First-principles data

half-Heusler ZrCoSb by r2SCAN+D3 → compression modulus 151 GPa [experimental value: bulk modulus = 135 GPa]